DFT results

crystal	symmetry	system	method	remark	result	measured
Gd2Nb2PO7	P1	close pair	r²SCAN	doubtful: it includes the strain energy of another functional's geometry	interaction energy of the pair (negative for attraction) -3.679 eV	-
Cu4ICl3	P-43m	-	PBEsol	-	longitudinal speed of sound in a polycrystal 3.875 km/s; transverse speed of sound in a polycrystal 1.577 km/s; elastic Debye temperature 195.1 K	-
FeVO4-IV	-	-	PBEsol	not the ground state	volume 9.7 Å³ per atom	FeVO4 (Cmcm): volume = 11.86 Å³/atom (diffraction)
Co2PdSi2	P4/mbm	(100) surface, 13.2 Å film	r²SCAN-L	-	work function 4.78 eV	-
Ba2La2ZnW2O12	R-3	Nb substituting for W, 1 in 4	HSE06	doubtful: it includes the strain energy of another functional's geometry	substitution energy 0.75 eV	-
ZrRuRhGa	F-43m	(110) surface, 8.8 Å film	rev-vdW-DF2	-	work function 4.43 eV	-
Sc3AlN2	P6_3/mmc	neutral V_N center, 48-atom cell	r²SCAN	-	density of states within about 0.4 eV of the Fermi level 0.371 states/eV per atom	-
RhAg2Zn5	I4/mmm	(100) facet, 3.9 Å film	HSE06	doubtful: it includes the strain energy of another functional's geometry	surface energy 1.00 J/m²	-